formula	symmetry	case	functional	remark	result	observed
intermetallic WRh₂ (001)	I4₁/amd, No. 141	film 22.9 angstroms in thickness	r2SCAN meta-GGA	-	E_surf 3.35 J/m^2	-
beryllium vanadium oxide BeV₂O₆	C2, No. 5	neutral interstitial vanadium, supercell size: 36 atoms	HSE06 hybrid DFT	-	maximum host-atom displacement Δr_max 1.615 Å	-
CuCrO2	Cmcm	-	WC	-	largest on-site spin moment 2.664 μB	CuCrO2 (R-3m): ordered moment 2.8 μB (single crystal, for Cr, 5 K, neutron diffraction)
lithium cerium antimonide Li₃CeSb₂	P3̄m1, No. 164	-	HSE06 hybrid DFT	-	total magnetic moment per atom 0.17 μB/atom	-
GeSb₂Te₄	R3m, No. 160	Fe on the Sb site (site 2 of 2), 1 out of 8	r²SCAN+rVV10	doubtful: the moment doesn't fit the electron count, so bands are partly filled on this k-mesh	total magnetization of the cell 3.899 μB; largest on-site spin moment 3.447 μB	-
intermetallic IrZn₈ (100)	I4/mmm, No. 139	film 16.3 angstroms in thickness	GGA-PBEsol	-	E_surf 1.09 J/m^2	-
intermetallic TaW₆ (101̄0)	R3̄, No. 148	film 10.3 angstroms in thickness	GGA-PBEsol	-	near-Fermi-level density of states (DOS, window half-width ≈ 0.2 eV) 0.702 states/eV per atom	-
intermetallic NbMo₆ (0001)	R3̄m, No. 166	film 19.1 angstroms in thickness	r2SCAN meta-GGA	-	⟨d_NN⟩ 2.669 Å; vertical distance between the film's topmost and bottommost nuclei 17.83 Å; shortest interatomic distance 2.506 Å	-
double perovskite Cs2NaSbCl6	Fm-3m	neutral Cl vacancy, 40-atom cell	GGA-PBEsol	doubtful	calculated largest gap near E_F 1.579 eV	-
barium hafnium selenide BaHfSe₃	Cmcm, No. 63	(110) facet, film 10.0 angstroms in thickness	r²SCAN+SOC	doubtful: it includes the strain energy of another functional's geometry	E_surf 0.33 J/m^2	-
intermetallic Fe₄Rh₄Ni₅	P1̄, No. 2	neutral vacant Fe site, 26 atoms per supercell, pure elements as reference	GGA-PBEsol	-	defect formation energy 1.83 eV	-
sodium magnesium iridium oxide Na₂MgIrO₄	P2/m, No. 10	N on the O site (6-fold site), 1 out of 16	HSE06 hybrid DFT	-	near-Fermi-level density of states (DOS, window half-width ≈ 0.4 eV) 0.004 states/eV per atom; total magnetization of the cell 5 μB; largest on-site spin moment 0.744 μB	-
Ga4NP3	P3m1	(11-20) surface, 9.2 Å film	vdW-DF2	-	IP 5.63 eV	-
rubidium manganese mercury chloride Rb₂MnHgCl₆	I4/mmm, No. 139	-	optPBE-vdW	not the ground state	largest on-site spin moment 4.299 μB	-
intermetallic PdNiZnIn (110)	F4̄3m, No. 216	film 6.5 angstroms in thickness	r2SCAN meta-GGA	-	E_vac − E_F 4.64 eV	-
SrPt2GaAl	I-4m2	(100) surface, 8.4 Å film	r2SCAN meta-GGA	-	⟨d_NN⟩ 2.632 Å; vertical distance between the film's topmost and bottommost nuclei 6.269 Å; shortest interatomic distance 2.462 Å	-
Zr2Pt3Se10	P-3m1	neutral Se-on-Pt antisite (site 2 of 2), 45-atom cell	r²SCAN+D3(BJ)	-	average outward movement of the atoms coordinating the defect site 0.140 Å; maximum host-atom displacement Δr_max 0.142 Å	-
cubic SrTiO₃	Pm3̄m, No. 221	Br on the O site, 1 out of 24	r2SCAN meta-GGA	-	average of the 2 shortest interatomic distances from the doping site 2.332 Å; lattice volume change on a per-atom basis 4.837 %	-
chromium arsenide CrAs₂	Cmc2₁, No. 36	(010) facet, film 11.3 angstroms in thickness	rSCAN	-	calculated electronic band gap 0.00 eV	-
InGa₃PAs₃	Pmm2, No. 25	neutral vacant P site, 32 atoms per supercell, pure elements as reference	r2SCAN meta-GGA	-	defect formation energy 3.02 eV	-
Bi2CuO4	P4/ncc	Mo substituting for Bi, 1 in 8	HSE06 hybrid DFT	not the ground state; doubtful: it includes the strain energy of another functional's geometry	ΔE_sub 0.57 eV	-
cesium rubidium silver sulfide CsRbAg₂S₆	C2, No. 5	-	HSE06 hybrid DFT	-	calculated electronic band gap 2.45 eV	-
zeta′-Au₅Sn	-	Sc on the Sn site, 1 out of 4	r2SCAN meta-GGA	-	near-Fermi-level density of states (DOS, window half-width ≈ 0.4 eV) 0.299 states/eV per atom	-
intermetallic LaZnAl	Pnma, No. 62	neutral vacant Al site, supercell size: 24 atoms	HSE06 hybrid DFT	-	near-Fermi-level density of states (DOS, window half-width ≈ 0.4 eV) 0.475 states/eV per atom	-